Simulation summary

| formula | space group | case | functional | remark | result | experiment |
|---|---|---|---|---|---|---|
| KSeS₇ | Cm | - | r²SCAN+D3(BJ) | - | electronic DOS in a window of about ±0.2 eV centered on the Fermi energy 0.303 states/eV per atom | - |
| NiAs-type BaO | - | uniaxially strained by -2.4% along [1-100] | HSE06 hybrid DFT | - | theoretical direct gap E_g,dir 3.828 eV; strain energy 2.874 meV per atom; uniaxial stress (tension positive) -1.853 GPa | unstrained BaO (NaCl type, Fm-3m): smallest direct gap 3.98 eV (single crystal, 2 K, direct gap at X point) |
| Pd₂CuGa | P4/mmm | - | AM05 | - | cell volume per atom 13.5 Å^3/atom | - |
| KLuIn₂Br₆ | R3 | - | GGA-PBEsol | - | Debye characteristic temperature from elastic data 86.47 K | - |
| Al5B2P2Sb5 | R3m | on the lattice of Al5B2P2As5 | GGA-PBEsol | - | electronic DOS in a window of about ±0.4 eV centered on the Fermi energy 0.159 states/eV per atom | - |
| CdGaBiTe₂Se₂ | C2 | - | GGA-PBEsol | - | cell volume per atom 27.3 Å^3/atom | - |
| AuCd₂GaO₄ | I-42m | - | MACE-MPA-0 (machine-learned potential) | without LO-TO splitting | ω_max(Γ) 591 cm^-1 | - |
| NbVO₅ | Ama2 | (001) in-plane biaxial strain of +3.6% | DD-PBE0 | - | theoretical band gap 4.49 eV | - |
| ZrIrP | P-62m | - | GGA-PBEsol | - | minimum optical phonon frequency ω_min at the Γ point (imaginary modes negative) 66.47 cm^-1 | - |
| TiRu₂RhAl₂ | Cmmm | - | TM | - | theoretical band gap 0.00 eV | - |
| Sc3Co6CdIn2 | C2/m | - | r2SCAN meta-GGA | - | formation enthalpy -0.04 eV per atom | - |
| η-Ti3N2 | R-3m | - | GGA-PBEsol | - | bulk resistivity × MFP, basal plane 24.25 10⁻¹⁶ Ω m²; bulk resistivity × MFP, c direction 18.78 10⁻¹⁶ Ω m²; Poisson's ratio ν_H in the Hill approximation 0.300; longitudinal acoustic velocity (polycrystalline average) 8.154 km/s; transverse sound velocity v_t of the polycrystalline aggregate 4.355 km/s; Debye characteristic temperature from elastic data 652.5 K | - |
| LaRu₂Al₂B | P4/mmm | - | PET-OMat-S (machine-learned potential) | - | cell volume per atom 16.9 Å^3/atom | volume 16.73 Å³/atom (295 K, diffraction) |
| Cd₄MgZnSe₅Te | Cm | (001) in-plane biaxial strain of -3% | PET-OMat-S (machine-learned potential) | without LO-TO splitting | ω_max(Γ) 299 cm^-1 | - |
| ZrNbGe₂Sb₂ | P4mm | (001) in-plane biaxial strain of -2% | r²SCAN+D3(BJ) | - | electronic DOS in a window of about ±0.2 eV centered on the Fermi energy 0.259 states/eV per atom; strain energy 12.99 meV per atom; average of the two in-plane principal stresses (tension taken as positive) -5.404 GPa | - |
| BaSrSn₂Se₄ | P2/m | - | GGA-PBEsol | without LO-TO splitting | ω_max(Γ) 146 cm^-1 | - |